Within HSE06, Mg<sub>2</sub>PtPd [No. 65] (remark: without LO-TO splitting) is found to have a highest zone-center phonon of 317 cm-1.
CdZn<sub>2</sub>S<sub>2</sub>Se [No. 21] (+1.5% biaxial strain in the (001) plane, other dimensions held) was studied in HSE06 (remark: without LO-TO splitting), where its highest zone-center phonon equals 306 cm-1.
Ag<sub>2</sub>ZrF<sub>6</sub> [No. 162] was studied in r2SCAN+D3(BJ)-ATM (remark: without LO-TO splitting), where its highest zone-center phonon equals 587 cm-1.
Within CHGNet 0.3.0 (machine-learned potential), BaMnWO<sub>6</sub> [No. 149] (-2% uniaxial strain along [11-20]) (remark: without LO-TO splitting) is found to have a highest zone-center phonon of 694 cm-1.
CdSe [Fm-3m] (+1% biaxial strain in the (001) plane) was studied in r2SCAN (remark: without LO-TO splitting), where its highest zone-center phonon equals 104 cm-1. In experiments on unstrained CdSe (wurtzite, P63mc), the zone-centre TO phonon is 172 cm⁻¹ (single crystal, E1).
Within PBEsol, K3NaN4I2 [Cm] (remark: without LO-TO splitting) is found to have a highest zone-center phonon of 1901 cm-1.
Within PBEsol, Pd2NiSn [Fm-3m] (remark: without LO-TO splitting) is found to have a highest zone-center phonon of 194 cm-1.
Co<sub>3</sub>Si [No. 194] (+2.4% uniaxial strain along [0001]) was studied in GFN1-xTB (tight binding) (remark: without LO-TO splitting), where its highest zone-center phonon equals 382 cm-1.
Within SevenNet-l3i5 (machine-learned potential), YScCuIn [No. 216] (remark: without LO-TO splitting) is found to have a highest zone-center phonon of 152 cm-1.
Within HSE06, HfAl5 [Cmmm] (remark: without LO-TO splitting) is found to have a highest zone-center phonon of 325 cm-1.
HfGeO<sub>4</sub> [No. 47] was studied in r2SCAN (remark: without LO-TO splitting), where its highest zone-center phonon equals 907 cm-1.
Within PBEsol, TaPt [No. 63] (remark: without LO-TO splitting) is found to have a highest zone-center phonon of 194 cm-1.
Within HSE06, SrMgMnPt<sub>2</sub> [No. 119] (remark: not the ground state; without LO-TO splitting) is found to have a highest zone-center phonon of 266 cm-1.
Within PBEsol, Lu2NbBiO8 [C2] (remark: without LO-TO splitting) is found to have a highest zone-center phonon of 758 cm-1.
Within MACE-MPA-0 (machine-learned potential), Cd7S3Te4 [Imm2] (remark: without LO-TO splitting) is found to have a highest zone-center phonon of 253 cm-1.
Within PET-MAD-S 1.6 (machine-learned potential), YRh<sub>2</sub>Ga<sub>3</sub> [No. 191] (remark: without LO-TO splitting) is found to have a highest zone-center phonon of 283 cm-1.
Within PBEsol, ordered In<sub>0.4</sub>Al<sub>0.6</sub>P<sub>0.8</sub>Sb<sub>0.2</sub> [No. 8] (remark: without LO-TO splitting) is found to have a highest zone-center phonon of 424 cm-1.
Within MACE-MPA-0 (machine-learned potential), CsCl-type LaCd [No. 221] (remark: without LO-TO splitting) is found to have a highest zone-center phonon of 102 cm-1.
wakefieldite (YVO<sub>4</sub>) was studied in r2SCAN (remark: without LO-TO splitting), where its highest zone-center phonon equals 914 cm-1. As measured, it has a highest zone-centre phonon of 892 cm⁻¹ (Raman scattering).
In4GaP2Sb3 [R3m] was studied in r2SCAN (remark: without LO-TO splitting), where its highest zone-center phonon equals 336 cm-1.
Within MACE-MPA-0 (machine-learned potential), In<sub>5</sub>Ge [No. 65] (remark: doubtful: it relaxed to a cell whose proportions differ from the given one's by over 8%; without LO-TO splitting) is found to have a highest zone-center phonon of 108 cm-1.
Na<sub>2</sub>YLiI<sub>5</sub>Br [No. 1] was studied in r2SCAN (remark: without LO-TO splitting), where its highest zone-center phonon equals 217 cm-1.
Within PBEsol, ScNbCo<sub>4</sub> [No. 216] (remark: without LO-TO splitting) is found to have a highest zone-center phonon of 352 cm-1.
Within PBEsol, Sr<sub>2</sub>AuO<sub>4</sub> [No. 139] (remark: without LO-TO splitting) is found to have a highest zone-center phonon of 652 cm-1.
Within EAM (force field), TaW<sub>2</sub>Mo [No. 12] (remark: without LO-TO splitting) is found to have a highest zone-center phonon of 250 cm-1.
Within PBEsol, ordered Cd<sub>0.25</sub>Zn<sub>0.75</sub>S<sub>0.75</sub>Te<sub>0.25</sub> [No. 156] (at 2 GPa) (remark: without LO-TO splitting) is found to have a highest zone-center phonon of 345 cm-1.
Within r2SCAN, K4H2ClBr [P2/m] (at 6 GPa) (remark: without LO-TO splitting) is found to have a highest zone-center phonon of 847 cm-1.
Within PBEsol, Mg3BN3 [P4/mmm] (+3% biaxial strain in the (001) plane, other dimensions held) (remark: without LO-TO splitting) is found to have a highest zone-center phonon of 1711 cm-1.
Sr<sub>2</sub>PbO<sub>4</sub> [No. 11] was studied in HSE06 (remark: without LO-TO splitting), where its highest zone-center phonon equals 664 cm-1.
Within BEEF-vdW, SrPt<sub>2</sub>Cd<sub>3</sub> [No. 191] (remark: without LO-TO splitting) is found to have a highest zone-center phonon of 188 cm-1.
ZrRhNiCu [No. 47] (+4.5% uniaxial strain along [001]) was studied in PBEsol (remark: without LO-TO splitting), where its highest zone-center phonon equals 231 cm-1.
ordered Ge<sub>0.5</sub>Si<sub>3.5</sub>C [No. 160] (-2% biaxial strain in the (0001) plane) was studied in r2SCAN (remark: without LO-TO splitting), where its highest zone-center phonon equals 761 cm-1.